First-principles data

PBE0 predicts that a neutral missing N atom (site 6 of 8) in Ge3Si3N8 (Cc, #9) (cell size N_atoms = 28) (remark: doubtful) has a calculated widest gap near the Fermi level of 2.049 eV.
HSE06 hybrid DFT predicts that N-site P (6-fold site) in ZnHfN2 (P3m1, #156) (1/18 substitution) has a calculated widest gap near the Fermi level of 2.818 eV and a calculated gap between filled and empty levels of 2.818 eV.
r2SCAN meta-GGA predicts that a neutral Br-on-Ag antisite (4-fold site) in CsAgBr2Cl (I4/mmm) (30-atom cell) (remark: doubtful: the moment doesn't fit the electron count, so bands are partly filled on this k-mesh) has a calculated widest gap near the Fermi level of 2.162 eV and a calculated gap between filled and empty levels of 0.000 eV.
evGW0@r2SCAN gives ZnO a calculated widest gap near the Fermi level of 2.103 eV and a calculated gap between filled and empty levels of 2.103 eV. As measured, ZnO (P63mc) has a band gap of 3.3 eV (298 K).
HSE06 hybrid DFT gives Hf substituting for La in monoclinic LaTaO4 (P21/c) (1 in 4) a calculated widest gap near the Fermi level of 4.813 eV and a calculated gap between filled and empty levels of 0.000 eV.
r2SCAN meta-GGA predicts that Zr-site Co in BaZrO3 (I4/mcm, #140) (1/6 substitution) (remark: doubtful: the moment doesn't fit the electron count, so bands are partly filled on this k-mesh) has a calculated widest gap near the Fermi level of 1.034 eV and a calculated gap between filled and empty levels of 0.000 eV. Experiment gives undoped BaZrO3 (cubic perovskite, Pm-3m) a band gap of 5.33 eV.
HSE06 hybrid DFT gives O-site H (6-fold site) in Ca2Ga2O5 (Ima2, #46) (1/20 substitution) a calculated widest gap near the Fermi level of 4.248 eV and a calculated gap between filled and empty levels of 0.000 eV.
DD-r2SCANH gives a neutral missing Al atom in BaAlBO3F2 (P63/m, #176) (cell size N_atoms = 48) (remark: doubtful) a calculated widest gap near the Fermi level of 5.159 eV. When undoped BaAlBO3F2 (P-62c) is measured, the optical gap is 7.52 eV (UV absorption edge).